Calculated properties

| compound | symmetry | case | method | remark | formation energy [eV/atom] | observed |
|---|---|---|---|---|---|---|
| In3GaPAs3 | Pm | - | PBE | - | -0.2 | - |
| HfMoN5Ti3 | R3m | - | SevenNet-l3i5 (machine-learned potential) | - | -1.4 | - |
| AsClInTl | Fmmm | - | LDA | - | -0.4 | - |
| TaNbTe8 | P422 | - | PBE | - | -0.3 | - |
| Na2CdGe | F-43m | - | PET-MAD-S 1.6 (machine-learned potential) | - | -0.2 | - |
| Al2Cu | P4/mmm | - | LDA | - | -0.1 | Al2Cu (I4/mcm): formation enthalpy = -9.75 kcal/mol, or -0.141 eV/atom (298 K) |
| ordered W0.5Mo0.5O3 | P4/mmm | - | LDA | - | -2.4 | - |
| ilmenite CdO3Sn | - | - | r2SCAN | doubtful: it includes the strain energy of another functional's geometry | -1.7 | - |
| w-BN | - | - | MS2 | doubtful: it includes the strain energy of another functional's geometry | -1.3 | formation enthalpy = -262 kJ/mol (w-BN (wurtzitic), 298 K, derived from measured w-BN to h-BN transformation enthalpy, differential scanning calorimetry) |
| CuSe | P4/nmm | - | PBEsol+D3(BJ) | doubtful: it includes the strain energy of another functional's geometry | 0.0 | CuSe (P63/mmc): formation enthalpy = -39.6 kJ/mol, or -0.205 eV per atom (at 298 K, by calorimetry) |
| ordered Hf0.5Zr0.5S2 | P2_1/m | - | r2SCAN | - | -1.8 | - |
| ordered Sc0.5Ga0.5N | P3m1 | - | PBEsol | - | -1.1 | - |
| O6Pb2TiZr | P4/mmm | - | SevenNet-l3i5 (machine-learned potential) | - | -2.3 | - |
| Ni4Au2Si7 | C2/m | - | PBE | - | -0.3 | - |
| Ag3Co3Sn2 | R3m | spins ferromagnetic | PBE | - | 0.2 | - |
| Ba2O6SnZr | P4/mmm | - | PBE | doubtful: it includes the strain energy of another functional's geometry | -2.8 | - |
| GaO3Sc | Cm | - | r2SCAN | doubtful: it includes the strain energy of another functional's geometry | -2.9 | - |
| CrCs3F6 | Fm-3m | - | PBE+U | - | -3.1 | - |
| TaWCN | Pmn21 | - | PET-MAD-S 1.6 (machine-learned potential) | - | -0.7 | - |
| SnSi2O6 | C2 | - | PW91 | doubtful: it includes the strain energy of another functional's geometry | -2.3 | - |
| N4Zr3 | I-43d | - | SevenNet-0+D3(BJ) (machine-learned potential) | - | -1.4 | - |
| ordered AuCl0.5Br0.5 | Amm2 | - | PBE | doubtful: it includes the strain energy of another functional's geometry | 0.1 | - |
| AlGa7P6Sb2 | Pm | - | PBEsol | - | -0.3 | - |
| ordered Cd0.2Zn0.8S | I-4m2 | - | PBE+D4 | doubtful: it includes the strain energy of another functional's geometry | -0.9 | - |
| Ba2BiNbO6 | I4/m | - | PBEsol | - | -2.6 | - |
| Ca3MnReSe7 | I4mm | - | PBEsol | - | -0.8 | - |
| Co2CuAl | P-6m2 | - | MACE-MPA-0 (machine-learned potential) | - | 0.0 | - |
| HfZrTi2O8 | I-4m2 | - | AM05 | doubtful: it includes the strain energy of another functional's geometry | -3.2 | - |
| Al3Mo5 | I4/mcm | - | LDA | - | -0.1 | - |
| Co3MoRu3Ti | P4mm | - | BLYP | doubtful: it includes the strain energy of another functional's geometry | -0.1 | - |
| Al2C4Ti3V3 | P3m1 | - | PBEsol | - | -0.7 | - |
| AlAsGaSb | R3m | - | PBE | - | -0.3 | - |